Simulation summary

Rh [R-3m] / r²SCAN / crystallographic density D<sub>x</sub>: 12.38 g cm⁻³ / average distance from each atom to its closest neighbor: 2.681 Å / cell parameter a: 2.694 Å / lattice constant c: 19.77 Å / minimum pair distance r<sub>min</sub> around Rh sites: 2.681 Å; vs experiment: Rh (Fm-3m): density = 12.41 g/cm³ (wrought metal)
trirutile-type Bi<sub>2</sub>MgO<sub>6</sub>, ε<sub>biax</sub> = +0.5% in the (001) plane / r²SCAN / out-of-plane strain normal to (001): -0.337 %
Al<sub>2</sub>NP [P3m1, #156] / PET-OMat-S (machine-learned potential) / minimum optical phonon frequency ω<sub>min</sub> at the Γ point (imaginary modes negative): 150.7 1/cm
CuNV<sub>2</sub>Zr [P4/mmm, #123] / GGA-PBEsol / elastic stiffness coefficient c<sub>33</sub>: 416.3 GPa / elastic stiffness coefficient c<sub>44</sub>: 56.67 GPa / Poisson's ratio (Hill): 0.319 / v<sub>L</sub> (polycrystal): 6.772 km s⁻¹ / polycrystalline shear wave velocity: 3.489 km s⁻¹ / Debye temperature Θ<sub>D</sub> from the average sound velocity: 492.9 K
Fe5Ni [P4/mmm] / GGA-PBEsol (remark: not the ground state) / mean atomic volume: 11 A^3/atom
neodymium(III) oxide [C2/m, #12] / HSE / largest atomic spin magnetic moment: 2.824 Bohr magnetons; vs experiment: Nd2O3 (P-3m1): ordered moment = 1.87 μB (for Nd, give or take 0.1, at 0.28 K, by neutron diffraction, on a polycrystal)
CaOsRuO6 [P312], on the lattice of SrOsRuO6 / HSE (remark: doubtful) / calculated electronic band gap: 1.5 eV
B<sub>2</sub>FeO<sub>6</sub>Sc [R-3, #148] / PBEsol+DMFT (remark: not the ground state) / largest local d moment surviving at long times in the paramagnet: 4.734 Bohr magnetons / largest instantaneous d-shell magnetic moment: 4.758 Bohr magnetons
GaSnZn<sub>4</sub> [Pmmm, #47] / r2SCAN+SOC / mean atomic volume: 17 A^3/atom
As<sub>3</sub>GaIn<sub>3</sub>Sb [R3m, #160] / r²SCAN (remark: without LO-TO splitting) / highest-frequency Γ mode without LO–TO splitting: 248 1/cm
FNSiSnSr<sub>6</sub> [F-43m, #216] / SG4 / ΔH<sub>f</sub>: -1.1 eV per atom
GeSi<sub>3</sub>Sn<sub>2</sub>Sr<sub>4</sub> [Cm, #8] / r²SCAN / mean atomic volume: 27 A^3/atom
Ru<sub>7</sub>Ti [P-6m2, #187] / HSE / ΔH<sub>f</sub>: 0.0 eV per atom
As<sub>2</sub>CuIn<sub>3</sub>Se<sub>2</sub> [P-4m2, #115] / HSE / calculated lowest direct bandgap: 0.451 eV
GeSi<sub>7</sub> [R3m, #160] / GFN1-xTB (tight binding) / mean atomic volume: 22 A^3/atom
Cl<sub>3</sub>CsK<sub>2</sub> [P-3m1, #164], same cell size and shape as CsK<sub>2</sub>Br<sub>3</sub> / PET-MAD-S 1.6+D3(BJ) (machine-learned potential) (remark: without LO-TO splitting) / highest-frequency Γ mode without LO–TO splitting: 153 1/cm
I<sub>5</sub>In<sub>4</sub>Rb [I4/m, #87] / HSE (remark: without LO-TO splitting) / highest-frequency Γ mode without LO–TO splitting: 97 1/cm
ZrNbAl2Ga2 [Imm2] / HSE / calculated electronic band gap: 0.0 eV
Al<sub>2</sub>Ru [I4/mmm, #139] / TASK (remark: doubtful: the gap is so narrow that the bands may be crossed or inverted) / calculated lowest direct bandgap: 0.692 eV
Be<sub>3</sub>Hg<sub>2</sub>Te<sub>6</sub>Zn [P3m1, #156] / GGA-PBEsol / compression modulus: 50 GPa
BiCaMg [I4/mmm, #139] / GGA-PBEsol (remark: without LO-TO splitting) / highest-frequency Γ mode without LO–TO splitting: 233 1/cm
Ag<sub>4</sub>Al [C2/m, #12], same cell size and shape as Ag<sub>4</sub>In / r²SCAN / calculated electronic band gap: 0.0 eV
BaCo<sub>2</sub>Ge<sub>2</sub> [I4/mmm, #139] / PBEsol+SOC / mean density of states in a window of roughly ±0.2 eV centred on E<sub>F</sub>: 0.402 states/eV per atom
Au3Mn2 [I4/mmm] / rev-vdW-DF2 (remark: not the ground state) / net spin moment: 1.6 μB per atom
Ga<sub>4</sub>Se<sub>3</sub>Te<sub>3</sub> [P1, #1] / r²SCAN / cell parameter a: 7.020 Å / length of lattice vector b: 7.044 Å / lattice constant c: 7.056 Å / crystallographic density D<sub>x</sub>: 5.155 g cm⁻³ / average distance from each atom to its closest neighbor: 2.455 Å / shortest center-to-vertex distance in the Ga coordination polyhedron: 2.347 Å
Cd<sub>2</sub>Se<sub>5</sub>Zn<sub>3</sub> [R3m, #160] / r²SCAN / minimum optical phonon frequency ω<sub>min</sub> at the Γ point (imaginary modes negative): 26.37 1/cm
AuI<sub>2</sub>Rb<sub>3</sub> [I4/mmm, #139] / LDA / elastic stiffness coefficient c<sub>13</sub>: 2.94 GPa / elastic stiffness coefficient c<sub>33</sub>: 37.76 GPa / elastic stiffness coefficient c<sub>44</sub>: 2.49 GPa / Poisson's ratio (Hill): 0.316 / v<sub>L</sub> (polycrystal): 2.220 km s⁻¹ / polycrystalline shear wave velocity: 1.151 km s⁻¹
Al<sub>4</sub>BNSb<sub>4</sub> [R3m, #160] / PBEsol+D3(BJ) / calculated electronic band gap: 0.0 eV
InGa2Al3P6 [P-4m2] / GGA-PBEsol / compression modulus: 83 GPa
cadmium metaborate [Cccm, #66], ε_[100] = +0.8%, uniaxial / GGA-PBEsol / ε(0): 11
CGeSn<sub>6</sub> [P3m1, #156] / HSE12s / calculated electronic band gap: 0.0 eV
yttrium disilicide [P6/mmm, #191], +2.4% shear deformation between [0001] and [1-100] / vdW-DF-cx / minimum optical phonon frequency ω<sub>min</sub> at the Γ point (imaginary modes negative): 126.0 1/cm